Computed values

BLYP predicts that Se substituting for S in PdS (P42/mmc) (12.5% Se) has a computed HOMO-LUMO gap of 0.000 eV.
hybrid DFT (HSE06) predicts that neutral antisite gold on the arsenic sublattice in Cs3K2AuAs2 (R-3m) (32 atoms per supercell) (remark: doubtful) has a computed HOMO-LUMO gap of 0.545 eV.
HSEsol predicts that Cu2Te2O5Cl2 (P-4) (remark: not the ground state) has a computed HOMO-LUMO gap of 2.985 eV and a largest atomic spin magnetic moment of 0.724 μB. As measured, it has an ordered moment of 0.88 μB (single crystal, for Cu, 2 K, single-crystal neutron diffraction with polarimetry).
DFT (PBEsol) predicts that neutral antisite antimony on the aluminum sublattice (next to 3 As and 1 Sb) in Ga5Al2As4Sb3 (P1) (42 atoms per supercell) has a computed HOMO-LUMO gap of 0.000 eV.
N12 gives Pb substituting for Sn in L12 Pd3Sn (Pm-3m) (1 in 8) a computed HOMO-LUMO gap of 0.000 eV.
hybrid DFT (HSE06) gives a neutral Cd vacancy (next to 1 O) in Cd2OS (P3m1) (36-atom cell) a computed HOMO-LUMO gap of 0.199 eV and a largest atomic spin magnetic moment of 0.341 μB.
hybrid DFT (HSE06) gives neutral antisite mercury on the manganese sublattice in HgMnO3 (R-3) (40 atoms per supercell) a computed HOMO-LUMO gap of 1.154 eV, a net μ_spin per cell of 1 μB and a largest atomic spin magnetic moment of 2.752 μB.
hybrid DFT (HSE06) predicts that a neutral sulfur monovacancy in ScAsS (P4/nmm) (48 atoms per supercell) (remark: doubtful: the moment doesn't fit the electron count, so bands are partly filled on this k-mesh) has a computed HOMO-LUMO gap of 0.000 eV, a net μ_spin per cell of 0.999 μB and a largest atomic spin magnetic moment of 0.073 μB.
sX-LDA gives a neutral hydrogen interstitial in RbH4VO2F4 (C2/c) (24 atoms per supercell) a computed HOMO-LUMO gap of 0.913 eV, a net μ_spin per cell of 5 μB and a largest atomic spin magnetic moment of 2.758 μB.
DD-r2SCANH predicts that a phosphorus-on-oxygen substitution in ilmenite LiNbO3 (sublattice concentration 1/24) has a computed HOMO-LUMO gap of 2.971 eV, a net μ_spin per cell of 1 μB and a largest atomic spin magnetic moment of 0.464 μB.
hybrid DFT (HSE06) predicts that a rhenium-on-scandium substitution in rock salt ScN (sublattice concentration 1/16) has a computed HOMO-LUMO gap of 0.000 eV, a net μ_spin per cell of 2 μB and a largest atomic spin magnetic moment of 1.736 μB.
Hartree-Fock predicts that a chlorine-on-sulfur substitution (site 2 of 3) in La3AgSnS7 (P63) (sublattice concentration 1/14) has a computed HOMO-LUMO gap of 7.011 eV.